Simulation summary

1. NiVBaAs$_{2}$ (space group I$\bar{4}$m2): DFT-PBEsol bulk modulus 73 GPa
2. Zn$_{3}$Au$_{2}$CuPd$_{6}$ (space group Cmmm): DFT-HSE06 formation energy -0.50 eV per atom
3. TaCu$_{3}$S$_{2}$Te$_{2}$ (space group Cmm2), -1.5% axial strain in the [010] direction: DFT-PBEsol energy relative to the unstrained cell 1.034 meV/atom, uniaxial stress, positive in tension -0.979 GPa
4. IrMn$_{3}$ (space group Pm$\bar{3}$m): GAM net magnetic moment 3.31 μB per atom
5. GaBiO$_{2}$S (space group P4mm): HSE06+D3 lattice constant a 3.763 Å, lattice constant c 5.615 Å, density 7.158 g/cm³, mean distance to the nearest neighbour 2.112 Å
6. Zr$_{2}$B (space group R$\bar{3}$m): DFT-PBEsol formation energy -0.52 eV per atom
7. ZnPtBa (space group P6$_{3}$/mmc): SevenNet-l3i5 (machine-learned potential) (remark: without LO-TO splitting) highest zone-center phonon frequency 158 cm⁻¹
8. Cu$_{2}$Ni (space group P$\bar{3}$m1), +1.5% axial strain in the [11$\bar{2}$0] direction: DFT-HSE06 lowest optical phonon at the zone centre (negative if imaginary) 97.71 cm⁻¹
9. Ga$_{3}$Al$_{2}$P$_{4}$Sb (space group R3m): SevenNet-l3i5 (machine-learned potential) shear modulus (Hill average) 34.52 GPa, Young's modulus (Hill average) 88.77 GPa, elastic constant C11 122.2 GPa, elastic constant C12 46.95 GPa, elastic constant C13 38.84 GPa, elastic constant C33 127.7 GPa
10. wurtzite GaP (space group P63mc), +1.5% biaxial strain in the (10-10) plane: r2SCAN+D3(BJ)-ATM volume 20.5 Å³ per atom [observed: unstrained GaP (F-43m): volume 20.24 Å³/atom (diffraction)]
11. InScSe$_{2}$ (space group P6$_{3}$/mmc), (0001) biaxial strain, ε = +2%: r2SCAN+rVV10 energy relative to the unstrained cell 5.675 meV/atom, mean in-plane stress, positive in tension 1.768 GPa
12. ScCa$_{2}$O$_{3}$ (space group Immm): MACE-MPA-0 (machine-learned potential) lowest optical phonon at the zone centre (negative if imaginary) 123.2 cm⁻¹
13. Al$_{3}$BN$_{2}$As$_{2}$ (space group P3m1): DFT-r2SCAN formation energy -0.61 eV per atom
14. Al1 Lu1 O1 Y2 (space group P4/mmm), at a pressure of 10 GPa: DFT-PBEsol density of states within about 0.2 eV of the Fermi level 0.492 states/eV per atom
15. ZnTe: HSEsol computed smallest direct gap 2.100 eV [observed: band gap 2.28 eV (cubic, 300 K, direct)]
16. YBr$_{2}$Cl (space group P1): DFT-r2SCAN computed smallest direct gap 4.591 eV
17. BeCd3S2Se2 (space group R3m): DFT-HSE06 computed smallest direct gap 1.828 eV
18. Ba$_{3}$Na$_{3}$AsSb$_{2}$ (space group P$\bar{6}$2m): DFT-HSE06 computed band gap 1.24 eV
19. Al$_{4}$As$_{2}$PSb (space group I$\bar{4}$), in the Ga$_{4}$As$_{2}$PSb lattice: HISS+SOC computed smallest direct gap 1.885 eV
20. Cs2SrF4 (space group I4/mmm), -1% biaxial strain in the (001) plane: r2SCAN+rVV10+SOC computed band gap 6.51 eV
21. GeNb$_{3}$C$_{3}$Sn (space group R3m): DFT-HSE06 volume 16.2 Å³ per atom
22. RaLi$_{4}$Sb$_{2}$ (space group R$\bar{3}$m): DFT-HSE06 lowest optical phonon at the zone centre (negative if imaginary) 59.81 cm⁻¹
23. cubic V$_{2}$HfO$_{7}$ (space group Pa$\bar{3}$): r2SCAN+D3(BJ)-ATM (remark: doubtful: it includes the strain energy of another functional's geometry) formation energy -2.90 eV per atom
24. GaRh$_{2}$Mn (space group Fm$\bar{3}$m), -1.5% axial strain in the [001] direction: MACE-MPA-0 (machine-learned potential) volume 13.9 Å³ per atom
25. CdGa2SnO6 (space group P-3m1): rVV10 computed band gap 0.00 eV
26. Bi$_{3}$Zn$_{4}$Ba$_{2}$P (space group C222): DFT-HSE06 computed band gap 0.00 eV
27. HgZnSe$_{2}$ (space group Cm): DFT-r2SCAN mean distance from Zn to its 4 nearest neighbours 2.481 Å, mean distance from Hg to its 4 nearest neighbours 2.656 Å
28. Ga$_{2}$SbTe$_{3}$Se (space group Cm): PET-MAD-S 1.6 (machine-learned potential) (remark: doubtful: the cell and its end members may not have kept one structure) energy of mixing from Ga2SbSe4 and Ga2SbTe4 in the I4/m structure 2.646 meV/atom
29. LaPtI (space group P-3m1), +2.25% biaxial strain in the (0001) plane: HSE06+D3 strain normal to the (0001) plane -2.504 %
30. HT-lithium cobalt dioxide, uniaxially strained by +1.2% along [1-100]: r2SCAN+rVV10 energy relative to the unstrained cell 1.282 meV/atom, uniaxial stress, positive in tension 4.326 GPa
31. CdCu$_{4}$Sc (space group F$\bar{4}$3m): DFT-r2SCAN volume 14.2 Å³ per atom
32. Pd$_{3}$YMg$_{2}$ (space group P4/mmm): OFR2 formation energy -0.71 eV per atom